[LAK] PdAu (P4/nmm), Cd substituting for Pd, 1 in 16 (remark: doubtful: it includes the strain energy of another functional's geometry): ΔE_sub = -1.17 eV
[HSEsol] GeSb₂Te₄ (R3m), 2D sheet, 2 layers (remark: doubtful: the step to a band edge, which was taken from another method's bands, may not hold here): calculated band gap = 0.00 eV
[MACE-MPA-0 (machine-learned potential)] Sn₃In₃Au₂Ni₂ (P3m1): bulk elastic modulus = 70 GPa
[DFT-r2SCAN] ZnSn₃O₄ (Pmm2): electron band mass = 0.47 m0
[DFT-r2SCAN] Os₃LuB₂ (P6/mmm): lattice parameter along the a axis = 5.499 Å, unit-cell edge length c = 3.017 Å; vs experiment: a = 5.457, c = 3.052 Å (hexagonal CeCo3B2 type)
[DFT-PBEsol] Fe3NiB2 (Fmm2), (110) surface, 7.2 Å film: work function φ = 4.54 eV
[DFT-PBE] antifluorite PbMg₂, copper on the magnesium site (Cu_Mg), 1 in 16: mean density of states in a window of roughly ±0.4 eV centred on E_F = 0.183 states/eV per atom
[rVV10] NiSi (Pmmn), (001) surface, 9.4 Å film (remark: doubtful: it includes the strain energy of another functional's geometry): specific surface energy = 1.84 J/m²
[rSCAN] Ag₃Ga₃Ta₂ (P4̄m2) (remark: doubtful: it includes the strain energy of another functional's geometry): enthalpy of formation = 0.29 eV per atom
[DFT-PBEsol] hexagonal Gd₂O₃ (0001) surface, 11.7 Å film: ionization energy = 5.85 eV
[DFT-PBEsol] orthorhombic NaO4Cl (Cmcm), (001) surface, 14.2 Å film: specific surface energy = 0.10 J/m²
[PBE+D3] Al2PAs (R3m), (11-20) surface, 5.9 Å film: E_vac − E_CBM = 5.08 eV
[optB88-vdW] Pt₄NiLa (Cmmm): mean density of states in a window of roughly ±0.4 eV centred on E_F = 0.840 states/eV per atom, E_mix (ref. LaNi₅ and LaPt₅, both P6/mmm) = -46.22 meV/atom
[PBE+D3(BJ)] CuTe₂Cl (P2₁/c), 2D sheet, 1 layer: mean distance to the closest neighbouring atom = 2.435 Å, thickness t measured between outermost atomic centres = 2.905 Å, lattice parameter along the a axis = 5.000 Å, unit-cell parameter b = 8.033 Å
[TPSS] BiSbSe₂Te (R3m), 2D sheet, 3 layers: E_vac − E_CBM = 4.76 eV
[rVV10] SbOBr₃ (C2/m) (remark: doubtful: the average over energy may be far from the value at the Fermi level itself, and can even change the other way): mean density of states in a window of roughly ±0.4 eV centred on E_F = 0.414 states/eV per atom
[DFT-r2SCAN] AlGa₃N₄ (Pm), neutral oxygen at an interstitial site (Oᵢ), 32-atom cell, from the pure elements (remark: doubtful: it includes the strain energy of another functional's geometry): defect formation enthalpy ΔH_f = 1.52 eV
[AM05] In₄Se₃S (Pm3̄m) (remark: doubtful: it includes the strain energy of another functional's geometry): E_mix (ref. InSe and InS, both Fm3̄m) = 6.782 meV/atom
[PET-OMAD-S (machine-learned potential)] LaPd2Sb2 (P4/nmm), (100) surface, 9.3 Å film: specific surface energy = 0.73 J/m²
[PET-MAD-S 1.6 (machine-learned potential)] Al₁₂As₉SbP₂ (Pm): enthalpy of formation = -0.59 eV per atom
[optB88-vdW] Ge₃Si₅ (Amm2), neutral germanium-site vacancy (V_Ge) (site 1 of 2), 32-atom cell, Ge-rich (remark: doubtful: it includes the strain energy of another functional's geometry): defect formation enthalpy ΔH_f = 2.81 eV
[DFT-r2SCAN] GeSi₉ (R3m), aluminum on the silicon site (Al_Si) (site 4 of 9), 1 in 36 (remark: doubtful): total magnetization of the cell = 0.481 μB, maximum atom-resolved spin moment = 0.032 μB
[DFT-HSE06] As, thin film exposing the (112̄0) face, about 10 Å thick, with Sb for the outermost As: E_vac − E_CBM = 3.89 eV
[RPBE+D3] LaB6 (Pm-3m), (111) surface, 7.2 Å film: work function φ = 4.30 eV; vs experiment: work function = 2.8 eV (single crystal, (111) face, 300 K, field-emission retarding potential)
[DFT-PBEsol] TaTiC, thin film exposing the (112̄0) face, about 9 Å thick, with Nb for the outermost Ta: mean distance to the closest neighbouring atom = 2.076 Å, thickness t measured between outermost atomic centres = 7.523 Å, nearest-neighbour distance from a substitution site to the rest of the slab = 2.012 Å
[DFT-PBE] InSc₃N₄ (Pm3̄m), neutral antisite indium on the scandium sublattice (In_Sc), 32-atom cell, from the pure elements: defect formation enthalpy ΔH_f = 4.51 eV
[DFT-r2SCAN] Ta₂HfC₃ (010) surface (Immm), 4.5 Å film: work function φ = 3.04 eV
[DFT (LDA)] Sn₂TiS₄Se₂ (Cm): V/N = 21.5 A^3/atom
[DFT (LDA)] zincblende SiGe: polycrystalline longitudinal sound velocity = 6.449 km s⁻¹, isotropic aggregate V_S = 3.918 km s⁻¹, θ_D from the mean sound velocity = 470.2 K
[SevenNet-l3i5 (machine-learned potential)] spinel Ti₂LiO₄ (Fd3̄m): V/N = 10.8 A^3/atom; vs experiment: volume = 10.55 Å³/atom (diffraction)
[DFT-PBE] NiCu2 (I4/mmm), (001) surface, 15.8 Å film (remark: doubtful: it includes the strain energy of another functional's geometry): specific surface energy = 1.46 J/m²
[PBE+D3(BJ)] SnGeSSe₃ (P3m1), neutral selenium-site vacancy (V_Se) (site 3 of 3), 24-atom cell, from the pure elements: defect formation enthalpy ΔH_f = 0.80 eV